Computed values

Formula & Symmetry & System & observed & Method & Remark & Result \\
\hline
FePtPdNi & #47 & - & - & DFT-PBEsol & - & near-Fermi-level density of states (DOS, window half-width ≈ 0.2 eV) 0.888 states/eV per atom; DOS spin polarization near E$_{F}$ -54.53 %; highest spin magnetic moment among all atomic sites 3.120 μB \\
Ga$_{4}$TeSe$_{2}$S & #156 & uniaxial [11$\bar{2}$0] strain of +1%, laterally clamped & - & PBE+D3(BJ) & - & average nearest-neighbour interatomic distance 2.474 Å; shortest Ga nearest-neighbour distance 2.420 Å; maximum first-shell Ga–neighbour separation r$_{max}$ 2.616 Å \\
high quartz (SiO$_{2}$) & - & external pressure of 10 GPa & SiO2 (phase not stated) at ambient pressure: band gap 9.0 eV (300 K) & DFT-HSE06 & - & theoretical bandgap 7.51 eV \\
β-Si3N4 & P63/m & +2% uniaxial strain along [1-100], other dimensions held & - & DFT-PBE & doubtful & strain energy 5.139 meV/atom \\
CsCl-type ZrRu & - & external pressure of 2 GPa & ZrRu (Pm-3m) at ambient pressure: volume 17.16 Å³/atom (diffraction) & DFT-PBE & - & volume per atom 17.4 Å3/atom \\
orthorhombic perovskite BaTiO$_{3}$ & - & (001) in-plane biaxial strain of -2.4%, no out-of-plane cell relaxation & - & DFT-PBEsol & - & average nearest-neighbour interatomic distance 2.069 Å; shortest Ba nearest-neighbour distance 2.739 Å; maximum first-shell Ba–neighbour separation r$_{max}$ 2.905 Å \\
MnFeCoNi$_{5}$ & #25 & (001) biaxial strain, ε = +1.2% & - & MEAM (force field) & - & strain energy 2.399 meV/atom; mean biaxial stress (tension positive) 2.786 GPa \\
In2GaAs2Sb & P-3m1 & - & - & MACE-MPA-0 (machine-learned potential) & - & lowest zone-center optical phonon frequency (negative if imaginary) 50.57 cm^-1 \\
GaAlNAs & #160 & +0.5% uniaxial deformation along [0001] & - & DFT-PBE & - & lattice parameter along the a axis 3.544 Å; c 18.34 Å; crystal density 4.635 g cm⁻³; average nearest-neighbour interatomic distance 2.113 Å; shortest Ga nearest-neighbour distance 2.002 Å; maximum first-shell Ga–neighbour separation r$_{max}$ 2.002 Å \\
Ge$_{3}$Si$_{5}$ & #38 & (100) biaxial strain, ε = -1% & - & GFN1-xTB (tight binding) & - & strain energy 2.222 meV/atom; mean biaxial stress (tension positive) -1.564 GPa \\
CaTiCo$_{10}$ & #191 & (0001) in-plane biaxial strain of -4.5%, no out-of-plane cell relaxation & - & DFT-PBEsol & doubtful & magnetization M 1.06 μB/atom \\
TaNbN2 & C2/m & +3% biaxial strain in the (001) plane & - & revPBE & - & near-Fermi-level density of states (DOS, window half-width ≈ 0.2 eV) 0.188 states/eV per atom \\
ScAlN$_{2}$ & #156 & uniaxial [11$\bar{2}$0] strain of +3.6%, laterally clamped & - & DFT-PBE & without LO-TO splitting & highest phonon wavenumber at q = 0 (without LO–TO splitting) 630 cm^-1 \\
SiGe & #8 & (010) biaxial strain, ε = +0.8% & - & DFT-PBE & - & lowest zone-center optical phonon frequency (negative if imaginary) 89.36 cm^-1 \\
NaReO$_{4}$ & #88 & - & - & PBEsol+U & - & theoretical bandgap 3.50 eV \\
L12 Ni$_{3}$Pt & - & - & - & MACE-MPA-0 (machine-learned potential) & - & longitudinal wave speed c$_{L}$ in a polycrystal 5.164 km/s; transverse wave speed c$_{T}$ in a polycrystalline solid 2.713 km/s; Debye characteristic temperature from elastic data 392.2 K \\
PtCu$_{5}$ & #65 & +2% uniaxial deformation along [001] & - & PET-OMAD-S (machine-learned potential) & - & volume per atom 12.0 Å3/atom \\
Pb$_{2}$SSe & #59 & in the unit cell of Sn$_{2}$SSe & - & DFT-PBE & - & average nearest-neighbour interatomic distance 2.937 Å; mean distance between the lead site and the 6 closest atoms 2.974 Å \\
Sc2BiAlO6 & Cm & - & - & mBJ & - & theoretical bandgap 2.57 eV \\
SnZnPCl & - & sheet & - & DFT-r2SCAN & doubtful & CBM depth below vacuum 4.33 eV \\
Nb$_{2}$VN$_{3}$ & #187 & (0001) biaxial strain, ε = +2.4% & - & DFT-r2SCAN & - & strain along the (0001) plane normal -0.731 % \\
BaAlSiH & #156 & (0001) biaxial strain, ε = -1% & - & rSCAN & - & theoretical bandgap 0.96 eV \\
PtSeTe & #156 & - & - & DFT (LDA) & - & incompressibility 79 GPa \\
Mn$_{2}$Fe$_{3}$Ni$_{7}$ & #69 & - & - & PET-OMat-S (machine-learned potential) & - & formation energy -0.05 eV atom⁻¹ \\
rock salt TbN & - & -1.6% uniaxial deformation along [111] & unstrained TbN (Fm-3m): ordered moment 7 μB (powder, for Tb, neutron diffraction) & DFT-PBEsol & - & Fermi-surface average of v$_{F}$ 0.688 10⁵ m/s; highest spin magnetic moment among all atomic sites 6.022 μB \\
A15 Nb$_{3}$Pt & #223 & -2% uniaxial deformation along [110] & unstrained Nb3Pt (Pm-3n): volume 17.16 Å³/atom (diffraction) & PET-OMat-S (machine-learned potential) & - & volume per atom 17.5 Å3/atom \\
In3GaO6 & R3 & +3% biaxial strain in the (0001) plane & - & PBE0@PBE & - & theoretical bandgap 2.90 eV \\
CuH$_{2}$ & #136 & - & - & PET-MAD-S 1.6 (machine-learned potential) & - & volume per atom 7.1 Å3/atom \\
ZrSb$_{2}$ & #70 & (100) biaxial strain, ε = -1.5% & unstrained ZrSb2 (Pnnm): volume 24.13 Å³/atom (diffraction) & MACE-MPA-0 (machine-learned potential) & - & volume per atom 22.6 Å3/atom \\
Pt2GeSi & Pmma & - & - & DFT-PBEsol & - & near-Fermi-level density of states (DOS, window half-width ≈ 0.2 eV) 0.183 states/eV per atom \\
TiTa2 & Fd-3m & - & - & MACE-MPA-0 (machine-learned potential) & without LO-TO splitting & highest phonon wavenumber at q = 0 (without LO–TO splitting) 182 cm^-1 \\
L21 Co$_{2}$VSi & - & - & - & DFT-PBEsol & - & magnetization M 0.70 μB/atom \\